| Compound | Space group | System | observed | Functional | Remark | Result |
|---|---|---|---|---|---|---|
| HfS3TeZr | Cm | - | - | HSE06+D3(BJ) | - | calculated minimum direct band gap 0.440 eV; isotropic shear modulus μ (Hill approximation) 29.02 GPa; Hill Young's modulus EH 70.03 GPa; isotropic Poisson ratio (VRH) 0.207 |
| AuInSb2 | Pmm2 | - | - | mBEEF | - | cell volume per atom 25 Å³/atom |
| Ba2Br5 | Ibam | -2.25% biaxial strain in the (001) plane | - | GGA-PBEsol | - | DOS near EF (about ±0.4 eV) 0.228 states/eV per atom; strain energy 6.184 meV/atom; average in-plane stress (tensile positive) -1.473 GPa |
| Cu2HgSnS3Te | Cm | - | - | GGA-PBEsol | - | isotropic aggregate VS 1.919 km/s; θD^el 226.5 K |
| AsIn4PSb2 | P-4m2 | - | - | HISS+SOC | - | calculated Eg 0.4 eV |
| W3Zn | Pm-3n | - | - | PET-OMat-S (machine-learned potential) | - | cell volume per atom 16 Å³/atom |
| Ga4AlAs3N2 | C2 | at 12 GPa | - | HLE17 | - | calculated Eg 1.1 eV |
| N4NbTiV2 | P3m1 | - | - | TPSS | - | cell volume per atom 11 Å³/atom |
| AlPd | P213 | -1% biaxial strain parallel to (001) | - | optB88-vdW | - | DOS near EF (about ±0.2 eV) 0.270 states/eV per atom; strain energy 2.293 meV/atom; average in-plane stress (tensile positive) -2.563 GPa |
| Al3As2In3Sb4 | P3m1 | - | - | r2SCAN+rVV10 | doubtful: it includes the strain energy of another functional's geometry | formation enthalpy -0.3 eV per atom |
| CdSb2 | I4122 | +1.5% biaxial strain in the (110) plane | - | MACE-MPA-0 (machine-learned potential) | without LO-TO splitting | highest Γ-point phonon frequency 151 cm-1 |
| Al2Hf2Mo3Ta | C2 | - | - | optB88-vdW | - | calculated Eg 0.0 eV |
| CaPb2SnTe4 | P4/mmm | on the lattice of SrPb2SnTe4 | - | evGW0@PBEsol | - | calculated Eg 0.8 eV |
| Cs4MoO4S4W | C2 | - | - | LDA | doubtful: it relaxed to a cell whose proportions differ from the given one's by over 8% | cell volume per atom 25 Å³/atom |
| BaPdSiGe2 | I4mm | +3% biaxial strain in the (100) plane | - | MACE-MPA-0 (machine-learned potential) | - | lowest zone-center optical phonon frequency (negative if imaginary) 78.87 cm-1 |
| CaCoO6Pt | P312 | lattice parameters set to CaIrPtO6 values | - | PET-OMat-S (machine-learned potential) | without LO-TO splitting | highest Γ-point phonon frequency 588 cm-1 |
| Mg2ZnBN3 | P63/mmc | - | - | GGA-PBEsol | - | conduction-band effective mass 0.22 m_0 |
| Au2LuRh | P4/mmm | - | - | BEEF-vdW | - | lowest zone-center optical phonon frequency (negative if imaginary) 86.50 cm-1 |
| defect chalcopyrite Ga2MnS4 | - | +1.5% biaxial strain parallel to (001) | - | r²SCAN | - | maximum atom-resolved spin moment 4.377 μ_B; strain energy 1.509 meV/atom; average in-plane stress (tensile positive) 0.726 GPa |
| BiO6SbSr2 | R-3 | - | - | vdW-DF3-opt2 | - | cell volume per atom 15 Å³/atom |
| HfPt3 | Pm-3m | on the lattice of TiPt3 | - | rSCAN | - | DOS near EF (about ±0.2 eV) 0.063 states/eV per atom |
| O3PbW | Pm-3m | - | - | PET-MAD-S 1.6 (machine-learned potential) | - | cell volume per atom 13 Å³/atom |
| Ca2BiSbO6 | R-3 | - | - | GW (G₀W₀@PBE) | - | calculated Eg 3.9 eV |
| C4Hf3Nb | Pm-3m | - | - | HSE03 | - | DOS near EF (about ±0.2 eV) 0.162 states/eV per atom |
| Ga2Po4Sr | I422 | - | - | r²SCAN | - | ω_max(Γ) of the simulation cell 204.0 cm-1 |
| PtSeTe | Pmn21 | - | - | LDA | - | formation enthalpy -0.2 eV per atom |
| HfN3NbZr | P3m1 | -2.25% (0001) biaxial strain, out-of-plane dimension fixed | - | HSE | - | DOS near EF (about ±0.2 eV) 0.269 states/eV per atom; strain energy 26.06 meV/atom; average in-plane stress (tensile positive) -16.88 GPa |
| C2Hf3N2Ti | P4mm | - | - | MACE-MPA-0 (machine-learned potential) | without LO-TO splitting | highest Γ-point phonon frequency 585 cm-1 |
| Ca2PF | Pmmn | +2% biaxial strain in the (001) plane | - | r2SCANh | - | calculated Eg 2.1 eV |
| PdTa3 | Pm-3n | - | - | TM | - | DOS near EF (about ±0.2 eV) 1.079 states/eV per atom |
| BaMg2H6 | P4/mmm | - | - | PBE0 | without LO-TO splitting | highest Γ-point phonon frequency 1802 cm-1 |
| r-BN | R3m | uniaxial [11-20] strain of +1% | unstrained BN (rhombohedral, ABC stacking, R3m): highest zone-centre phonon = 1366 cm⁻¹ (powder, Raman spectroscopy) | rev-vdW-DF2 | without LO-TO splitting | highest Γ-point phonon frequency 1334 cm-1 |